Computed values

formula	space group	system	functional	remark	result	observed
Ni2 Rh4 Ta1 W1	C2	-	HSE06	doubtful: it includes the strain energy of another functional's geometry	relative energy E_rel (reference: Amm2 ordering) 1.613 meV/atom	-
Al7 Co3 Ni2 Pt2	P2/m	-	PBEsol+SOC	-	mean density of states in a window of roughly ±0.4 eV centred on EF 0.517 states/eV per atom; highest spin magnetic moment among all atomic sites 0.534 μB; largest orbital moment magnitude on any atom 0.022 μB	-
IrSn2	Fm-3m	-	OFR2	-	average volume per atom 21.3 Å³/atom	volume = 21.22 Å³/atom (diffraction)
In2Ga2GeO8	C2/m	-	MACE-MPA-0 (machine-learned potential)	-	lowest zone-centre optic mode frequency (negative when imaginary) 91.47 1/cm	-
Se6 Sn7 Te1	C2/m	-	PET-OMat-S (machine-learned potential)	-	K0 43 GPa	-
Mo1 S2 Se2 Ta1	P-6m2	-	MACE-MPA-0 (machine-learned potential)	doubtful: it includes the strain energy of another functional's geometry	E_f -0.86 eV per atom	-
LaAuGa6	P4/mmm	-	r2SCAN	-	mean density of states in a window of roughly ±0.2 eV centred on EF 0.254 states/eV per atom	-
Ta3W	Immm	-	LDA	-	mean density of states in a window of roughly ±0.2 eV centred on EF 0.927 states/eV per atom; avg. Fermi velocity vF 5.196 10⁵ m/s	-
Hf2ZrNbS8	P3m1	-1.6% uniaxial strain along [1-100]	r2SCAN+D3(BJ)	-	average volume per atom 21.3 Å³/atom	-
As1 B2 In1 N1 P1	Pm	-	HSE06	-	calculated band gap Eg 0.95 eV	-
Al3NO7	R3m	-	PBEsol+D3(BJ)	doubtful	CBM effective mass 6.44 m_0	-
H1 La2 Li1 O3	Immm	strained +3% in shear between [100] and [010]	HSE06	-	mean nearest-neighbor separation 2.112 Å; smallest first-neighbour distance of hydrogen 1.778 Å; maximum distance from H to its first-shell neighbors 1.778 Å	-
Fe1 Si3 Zr2	P63/mmc	-	r2SCAN	-	K0 176 GPa	-
ordered Zr0.5Ti0.5Si2	P-1	strained +3% in shear between [100] and [010]	vdW-DF3-opt2	-	mean density of states in a window of roughly ±0.4 eV centred on EF 0.320 states/eV per atom	-
ZrPtS4	I41md	-	PBEsol	-	E_f -0.71 eV per atom	-
In2CN2O2	P63/mmc	-	MS2	-	E_f -0.72 eV per atom	-
Ni1 Pt2 Ta1	I-4m2	-	r2SCAN	-	theoretical density 18.01 g/cm³; mean nearest-neighbor separation 2.709 Å; a 3.832 Å; unit cell dimension c 7.912 Å; shortest interatomic distance involving Pt 2.709 Å	-
Ba1 Pb2 Zn1	I4/mmm	-	MACE-MPA-0 (machine-learned potential)	-	K0 28 GPa	-
ordered Ta0.75Nb0.25Mo	P4/mmm	-	PET-OMat-S (machine-learned potential)	-	E_f -0.16 eV per atom	-
ordered Rb0.5K0.5ClF6	R-3	(11-20)-plane biaxial strain: +2%	HSE06	-	average volume per atom 16.0 Å³/atom	-
Mn2CoSn	F-43m	at 15 GPa	r2SCAN	-	magnetization M 2.17 μB/atom	Mn2CoSn (F-43m) at ambient pressure: saturation moment per atom = 0.745 μB (polycrystal, 5 K, SQUID)
Ag1 Au2 Pb1	Cmc21	-	PBEsol	-	theoretical density 14.72 g/cm³; mean nearest-neighbor separation 2.834 Å; a 3.316 Å; lattice parameter b 10.90 Å; unit cell dimension c 8.852 Å; mean distance between the lead site and the 13 closest atoms 3.150 Å	-
Cu6 Ga1	R-3m	-	PBEsol	-	E_f -0.04 eV per atom	-
Ga1 La2 O6 Sc1	C2/m	-	r2SCAN	-	directional harmonic mean hole mass ⟨1/mh*⟩⁻¹ 1.258 m_0	-
Pt1 S8 Sn2 V1	P-3m1	-	SCAN	-	highest spin magnetic moment among all atomic sites 1.380 μB	-
Cd3 S1 Te2	Imm2	-	vdW-DF2	doubtful: the gap is so narrow that the bands may be crossed or inverted	calculated band gap Eg 0.02 eV	-
Hf1 Ni3 P4 Pd1 Ti2	Pm	at p = 4 GPa	r2SCAN	-	mean density of states in a window of roughly ±0.4 eV centred on EF 0.329 states/eV per atom	-
Be2CuInTe4	I-42m	-	LDA	-	E_f -0.27 eV per atom	-
S1 Te1 Ti1	I212121	-	PBEsol	-	average volume per atom 28.3 Å³/atom	-
C10H16N2O2	P-1	at p = 1 GPa	HSE06+BSE	-	Eb^exc of the direct-exciton ground state 1.447 eV; first bright exciton energy EX 2.759 eV; BSE refractive index at 589 nm 1.833	-
Ag2 Hg1 S1 Si1 Te3	Cm	-	PBEsol	-	CBM effective mass 0.09 m_0	-
Co1 Fe3 Ni6 Pd2	P4mm	(110) plane strained biaxially by +1.5%, remaining dimensions unchanged	PBEsol	-	mean density of states in a window of roughly ±0.4 eV centred on EF 0.865 states/eV per atom; degree of spin polarisation around EF -57.74 %; highest spin magnetic moment among all atomic sites 3.013 μB; ΔE vs. the undeformed cell 8.154 meV/atom; avg. in-plane stress (+ = tension) 7.246 GPa	-